First-principles data

Calculations on ZnCdSeTe (space group Pmm2) (+2% uniaxial strain along [010], other dimensions held) with GLLB-SC yield a theoretical minimum direct band gap of 1.227 eV.

With PBE+D3(BJ), we obtain for ordered NbMoS2.5Se1.5 (space group P3m1) a D_calc of 5.685 g/cm³, a nearest-neighbor distance averaged over all atoms of 2.476 Å, a unit-cell parameter a of 3.264 Å, a lattice parameter c of 24.54 Å and a Nb-site bond length averaged over the 6 nearest neighbours of 2.539 Å.

Calculations on Fe7Ni (space group Im-3m) (biaxially strained by -0.8% in the (111) plane) with CHGNet 0.3.0 (machine-learned potential) yield an atomic volume of 11.4 Å^3/atom.

Calculations on In3Al2As5 (space group Cm) (-0.75% biaxial strain in the (001) plane) with SevenNet-0 (machine-learned potential) yield an atomic volume of 26.8 Å^3/atom.

With MACE-MPA-0+D3(BJ) (machine-learned potential), we obtain for K2CaH2Br2 (space group P4/mmm) a formation energy per atom of -1.31 eV atom⁻¹.

With LAK, we obtain for ordered MgSn0.5Si0.5N2 (space group Pc) an effective mass of electrons of 0.29 m₀.

With PET-OMat-S (machine-learned potential), we obtain for TaNbCSi (space group R3m) a lowest ω_opt(Γ) (< 0 if imaginary) of 142.7 cm^-1.

Calculations on ferroelectric lithium metatantalate (space group R3c) (+1% axial strain in the [11-20] direction) with DFT (LDA) (remark: doubtful) yield a hole effective mass (harmonic mean over directions) of 2.224 m₀.

With DFT (PBE), we obtain for ordered Hf0.25Zr0.5Ti0.25N (space group Imma) (ordered Imma structure with 46% unlike-atom pairs) an atomic volume of 11.4 Å^3/atom.

Calculations on LaPd2Ge2 (space group I4/mmm) with DFT (r2SCAN) yield a mean density of states in a window of roughly ±0.2 eV centred on EF of 0.515 states/eV per atom.

Calculations on thiospinel nickel cobalt sulphide with DFT (r2SCAN) yield a mean density of states in a window of roughly ±0.4 eV centred on EF of 0.532 states/eV per atom.

With PET-OMat-S (machine-learned potential), we obtain for 3R-calcium disilicide (biaxially strained by +1.2% in the (0001) plane) (remark: without LO-TO splitting) a maximum zone-center phonon frequency (no LO-TO splitting) of 391 cm^-1. Experiment gives unstrained CaSi2 (layered Zintl phase, R-3m) a highest zone-centre phonon of 415 cm⁻¹ (powder, Raman spectroscopy).

Calculations on EuMnS2 (space group Pnma) with PBE+U yield a formation energy per atom of -1.59 eV atom⁻¹.

With DFT (r2SCAN), we obtain for cubic dirubidium hexafluoromanganate (biaxially strained by -1.6% in the (111) plane) a magnetic moment per atom of 0.33 μ_B/atom.

Calculations on D022 niobium trialuminide with DFT (PBEsol) (remark: without LO-TO splitting) yield a maximum zone-center phonon frequency (no LO-TO splitting) of 360 cm^-1.

Calculations on wurtzite BP (space group P63mc) with DFT (PBEsol) yield a hole effective mass (harmonic mean over directions) of 0.361 m₀, a Hill shear modulus of 164.0 GPa, an E_VRH of 372.2 GPa, an elastic tensor component C11 of 413.1 GPa and an elastic tensor component C12 of 63.04 GPa. Measurements on BP (F-43m) find a shear modulus of 136 GPa and a Young's modulus of 324 GPa.